Calculations on skutterudite CeRu4P12 with DFT (LDA) yield a lowest optical phonon frequency at Γ (imaginary shown as negative) of 86.91 1/cm.
With r²SCAN+rVV10, we obtain for L10 PdMn (P4/mmm) (remark: not the ground state) a total magnetic moment per atom of 2.3 Bohr magnetons per atom.
Calculations on rhombohedral titanium tantalum silicide TiTaSi2 (R-3m) (-1% isotropic strain within the (0001) plane) with MACE-MPA-0 (machine-learned potential) yield an average volume per atom of 16 Å³/atom.
With MS2, we obtain for B2 PtAl (Pm-3m) an average volume per atom of 14 Å³/atom.
Calculations on orthorhombic titanium molybdenum rhenium telluride TiMo2ReTe8 (Pmm2) with rev-vdW-DF2 yield an average volume per atom of 25 Å³/atom.
With PW91, we obtain for rhombohedral intermetallic Pd3Cu3Sn2 (R-3m) a ΔHf of -0.2 eV per atom.
Calculations on orthorhombic In4Sb3Bi (Pmm2) with DFT (PBEsol) yield a longest Sb–neighbour distance in the first coordination sphere of 2.834 Å.
Calculations on ZnGeSn2N4 (I-4) (-2.4% biaxial strain in the (001) plane) with TPSS yield a calculated VBM–CBM gap of 0.0 eV.
Calculations on monoclinic intermetallic Co2Ni3CuAl6 (Cm) (-3% uniaxial deformation along [001]) with DFT (PBE) yield an average DOS within approximately ±0.4 eV of the Fermi level of 0.496 states/eV per atom, an energy relative to the unstrained structure of 7.704 meV/atom and a uniaxial stress (+ tensile, − compressive) of -6.970 GPa.
Calculations on orthorhombic intermetallic CoCu3 (Cmmm) (+3% biaxial (001) strain at constant perpendicular cell length) with DFT (PBE) yield a total magnetic moment per atom of 0.4 Bohr magnetons per atom.
With DFT (PBE), we obtain for orthorhombic barium germanide Ba2Ge (Pnma) (+2% uniaxial deformation along [100]) an average volume per atom of 40 Å³/atom. Measurements on unstrained Ba2Ge (Pnma) find a volume of 38.42 Å³/atom (diffraction).
With DFT (PBEsol), we obtain for a sheet of VAsBr (+2% biaxial strain in its plane) (remark: doubtful) a WF of 4.2 eV.
Calculations on rhombohedral bismuth iron aluminum oxide Bi2FeAlO6 (R3) with DFT (LDA) (remark: not the ground state) yield an effective mass of electrons of 3.24 m₀.
Calculations on trigonal SnReS2Se2 (P3m1) with vdW-DF-C09 yield a ΔHf of -0.2 eV per atom.
With WC, we obtain for trigonal ZnGeN2 (P3m1) (remark: doubtful: it includes the strain energy of another functional's geometry) a total-energy difference E − E_Pna21 of 192.8 meV/atom.
With SevenNet-0 (machine-learned potential), we obtain for rhombohedral EuPbSeTe (R3m) (remark: without LO-TO splitting) a highest Γ-point phonon frequency of 126 1/cm.